Within WC, PdPt2Co3O6 in C2/m, monoclinic (at 8 GPa) is found to have an electronic density of states near the Fermi level (within about 0.4 eV) of 0.263 states/eV per atom. Li2ZrTeO6 in R3 (+1.6% biaxial strain in the (0001) plane) was studied in PBE0, where its calculated band gap Eg equals 5.2 eV. When unstrained Li2ZrTeO6 (R3) is measured, the band gap is 4.06 eV. Within PET-OMAD-S (machine-learned potential), Sc3In3GaN7 in R3m is found to have a wavenumber of the lowest-lying optical phonon at the Brillouin zone centre (negative if imaginary) of 65.77 cm⁻¹. FeMnLiNi in Pmmm, orthorhombic was studied in DFT (PBE), where its electronic density of states near the Fermi level (within about 0.2 eV) equals 0.767 states/eV per atom, its average vF equals 2.933 10⁵ m/s, its spin polarisation in the vicinity of the Fermi level equals -60.28 % and its maximum atom-resolved spin moment equals 3.446 μ_B. Within DFT (PBE), rhombohedral barium titanate (+1.6% biaxial strain in the (10-10) plane) (remark: without LO-TO splitting) is found to have a highest-frequency Γ mode without LO–TO splitting of 570 cm⁻¹. In experiments on unstrained BaTiO3 (R3m), the highest zone-centre phonon is 522 cm⁻¹ (single crystal, Raman scattering). Within DFT (PBEsol), La2Co2O3Se2 in I4/mmm, tetragonal (spins ferromagnetic) is found to have a maximum atom-resolved spin moment of 2.220 μ_B. Experiment gives La2Co2O3Se2 (I4/mmm) an ordered moment of 3.29 μB (for Co, neutron powder diffraction). HfMo5N6 in C2/m, monoclinic was studied in PET-OMAD-S (machine-learned potential), where its heat of formation equals -0.8 eV per atom. CoAl in P213 (-1% uniaxial strain along [001]) was studied in DFT (PBEsol), where its density ρ equals 6.108 g cm⁻³, its mean NN distance equals 2.357 angstrom, its shortest Al–neighbor distance in the first coordination shell equals 2.357 angstrom, its maximum first-shell bond length around aluminum equals 2.817 angstrom and its average transverse strain equals 0.268 %. Measurements on unstrained CoAl (Pm-3m) find a density of 6.1 g/cm³. Within r2SCAN+rVV10, W4PBr in P4mm, tetragonal is found to have an electronic density of states near the Fermi level (within about 0.2 eV) of 0.640 states/eV per atom. t-hafnium oxide (at 8 GPa) was studied in hybrid DFT (HSE06), where its calculated band gap Eg equals 6.1 eV. Measurements on HfO2 (phase not stated) find a band gap of 5.6 eV (approximate, gate dielectric). Within DFT (r2SCAN), chalcopyrite zinc silicon arsenide is found to have a reciprocal of the direction-averaged inverse hole effective mass of 0.181 m_0 and a melting temperature of 1355 K. As measured, it has a melting point of 1369 K. A sheet of VSnSe4 (+2% uniaxial strain in its plane, at right angles to a shortest lattice vector, other dimensions held) was studied in DFT (r2SCAN), where its electronic density of states near the Fermi level (within about 0.2 eV) equals 0.356 states/eV per atom. Within MACE-MPA-0 (machine-learned potential), CaMgHfGe2 in Cmmm (-2% biaxial strain in the (001) plane) is found to have an atomic volume of 20 Å³ per atom. rock-salt NbC in Fm-3m was studied in DFT (PBEsol), where its electronic density of states near the Fermi level (within about 0.2 eV) equals 0.360 states/eV per atom, its average vF equals 8.209 10⁵ m/s, its G_VRH equals 217.5 GPa, its Young's modulus E in the Hill approximation equals 533.0 GPa, its elastic modulus C11 equals 726.2 GPa and its elastic modulus C12 equals 121.8 GPa. In experiments on it, the shear modulus is 182 GPa, the Young's modulus is 580 GPa, the C11 is 620 GPa (rock salt, single crystal) and the C12 is 200 GPa (rock salt, single crystal). Sc2FeO3S in P-6m2, hexagonal was studied in DFT (PBEsol) (remark: doubtful), where its lattice constant c equals 10.48 angstrom. Within hybrid DFT (HSE06), LuInGa2O6 in Cm, monoclinic is found to have a calculated band gap Eg of 3.5 eV. VNbAs2Cl2 in P2/m, monoclinic was studied in DFT (PBEsol), where its unit cell dimension a equals 5.910 angstrom, its cell parameter along the b axis equals 3.269 angstrom, its lattice constant c equals 6.479 angstrom, its density ρ equals 5.309 g cm⁻³, its mean NN distance equals 2.446 angstrom and its conventional unit cell angle β equals 114.4 degrees. BiVSe4 in P-6m2, hexagonal was studied in DFT (LDA), where its net magnetization equals 0.1 Bohr magnetons per atom. Ta4AlC3 MAX phase was studied in DFT (r2SCAN), where its electronic density of states near the Fermi level (within about 0.4 eV) equals 0.305 states/eV per atom. A two-dimensional structure of ordered WSe1.5Te0.5 was studied in DFT (PBE) (remark: doubtful), where its electron affinity equals 3.8 eV. BaPbPI in Pmm2, orthorhombic was studied in DFT (r2SCAN), where its calculated band gap Eg equals 0.2 eV. A15 Nb3Au was studied in optB88-vdW, where its calculated band gap Eg equals 0.0 eV. In experiments on Nb3Au (Pm-3n), the band gap is 0 eV (a metal, no gap). LuYO3 in P3m1, trigonal (+1% uniaxial strain along [11-20]) was studied in DFT (PBE), where its atomic volume equals 13 Å³ per atom. PbBrI in R3m, rhombohedral (+2.4% biaxial strain in the (0001) plane) was studied in rev-vdW-DF2, where its unit cell dimension a equals 4.604 angstrom, its lattice constant c equals 19.49 angstrom, its density ρ equals 5.764 g cm⁻³, its mean NN distance equals 3.140 angstrom, its shortest Br–neighbor distance in the first coordination shell equals 3.082 angstrom and its maximum first-shell bond length around bromine equals 3.082 angstrom.